compound & symmetry & case & functional & remark & result & experiment \\
\hline
ordered In$_{0.25}$Ga$_{0.75}$N & Pmm2 & neutral Ga vacancy (site 1 of 2), supercell of 32 atoms & PBEsol & - & theoretical widest DOS gap near the Fermi level E$_F$ 0.636 eV; theoretical occupied-unoccupied gap 0.067 eV & In0.25Ga0.75N (alloy, P63mc): band gap = 2.55 eV (film, 105 nm, 295 K, optical transmission) \\
MnFeCo2 & P4/mmm & - & r2SCAN & - & E$_f$ -0.23 eV per atom & - \\
Ga$_2$InSb$_3$(110) & C222$_1$ & 12.0 Å thick & PBEsol+D3(BJ) & - & mean density of states in a window of roughly ±0.2 eV centred on E$_F$ 0.411 states/eV per atom & - \\
Cd$_4$O$_2$SeS & I$\bar{4}$ & - & r2SCAN & - & polycrystalline transverse sound velocity 1.657 km/s; Debye temperature Θ$_D$ from the average sound velocity 202.2 K & - \\
ordered Hf$_{0.5}$Zr$_{2.5}$C$_2$ & C2/m & - & r2SCAN & - & closest atom–atom distance 2.245 Å & - \\
ScCaSe$_2$ & - & thin (100)-oriented layer, roughly 8 Å in thickness, a {110} face of the cubic parent, outermost calcium substituted with strontium & WC & - & WF 2.28 eV & - \\
IrCaO$_3$ & P6$_3$22 & Rh substituting for Ir, sublattice concentration 1/6 & optB88-vdW & - & mean density of states in a window of roughly ±0.4 eV centred on E$_F$ 0.431 states/eV per atom & - \\
Ga$_2$Ir$_2$LaSr(11$\bar{2}$0) & P$\bar{3}$m1 & 8.6 Å thick & PBEsol & - & mean density of states in a window of roughly ±0.2 eV centred on E$_F$ 0.566 states/eV per atom & - \\
Ni$_8$Fe$_4$Y & C2/m & neutral Ni vacancy (14-fold site), supercell of 26 atoms & N12 & - & mean density of states in a window of roughly ±0.4 eV centred on E$_F$ 1.126 states/eV per atom; spin polarization ratio near the Fermi energy -50.79 %; total spin moment m$_s$ of the cell 26.28 μB; maximum atom-resolved spin moment 2.452 μB & - \\
Cu4CdHgSi2O8 & Pm & - & r2SCAN & - & V/N 12.0 Å3/atom & - \\
Ni$_3$Mn$_3$PtFe & Pm & - & r2SCAN & doubtful: the cells may differ in a second way, such as a distortion that only some of them made, so their differences needn't come from the stated change & net magnetization 1.99 Bohr magnetons per atom & - \\
ZrRh3Zn2 & P-3m1 & neutral Rh-on-Zn antisite (site 3 of 3), 36-atom cell & PBEsol & - & mean density of states in a window of roughly ±0.4 eV centred on E$_F$ 0.479 states/eV per atom & - \\
AgPd$_5$(101) & P4/mmm & 10.7 Å thick & HSE06 & - & WF 4.85 eV & - \\
ordered BaTe$_{0.25}$Se$_{0.75}$ & Im$\bar{3}$m & - & HSE06 & doubtful: the cell and its end members may not have kept one structure & alloy formation enthalpy from the Pm$\bar{3}$m parent compounds BaTe and BaSe 27.56 meV per atom & - \\
Mn$_2$La$_2$CGe$_2$(010) & C2/m & 4.1 Å thick & HSE06 & - & theoretical E$_{gap}$ 0.00 eV & - \\
trirutile Ta$_2$MgO$_6$ & - & Na substituting for Mg, sublattice concentration 1/4 & r2SCAN & - & theoretical widest DOS gap near the Fermi level E$_F$ 3.428 eV; theoretical occupied-unoccupied gap 0.000 eV & Ta2MgO6 (P42/mnm): optical gap = 4.28 eV (at an unstated temperature, from the absorption edge in transmission, on a single crystal) \\
Al$_3$BAs$_2$P$_2$ & Cm & - & PBEsol & - & Voigt–Reuss–Hill shear modulus 51.83 GPa; Young's modulus (Voigt–Reuss–Hill average) 130.3 GPa; maximum phonon frequency at Γ (simulation cell) 630.4 1/cm; alloy formation enthalpy from the Cm parent compounds Al$_3$BAs$_4$ and Al$_3$BP$_4$ -5.976 meV per atom; Voigt-Reuss-Hill Poisson ratio ν$_{VRH}$ 0.257; empirical Vickers hardness estimate 7.826 GPa & - \\
IrRb$_4$O$_4$ & C2/m & - & r²SCAN+rVV10 & - & maximum atom-resolved spin moment 1.360 μB & - \\
ZnIr$_3$Ru$_2$(110) & P4/mmm & 3.8 Å thick & HSEsol & - & WF 5.27 eV & - \\
PdRu$_2$Hf$_3$ & - & thin (101)-oriented layer, approx. thickness: 12 Å, orientation: {310} (parent cubic basis) & HSE06 & - & WF 3.58 eV & - \\
AgTi$_3$Te$_6$(10$\bar{1}$0) & R$\bar{3}$ & 7.6 Å thick & HSE06 & - & WF 4.75 eV & - \\
YIrSi3 & I4mm & (100) surface, 4.2 Å film & HSE06 & - & theoretical E$_{gap}$ 0.00 eV & - \\
In$_2$Ba$_4$O & P2$_1$/m & neutral In-on-Ba antisite (site 1 of 3), supercell of 28 atoms & HSE06 & - & mean density of states in a window of roughly ±0.4 eV centred on E$_F$ 0.583 states/eV per atom & - \\
NbAg$_3$Se$_3$Te & R3m & - & PBEsol & - & reciprocal of the direction-averaged inverse hole effective mass 0.530 m_0 & - \\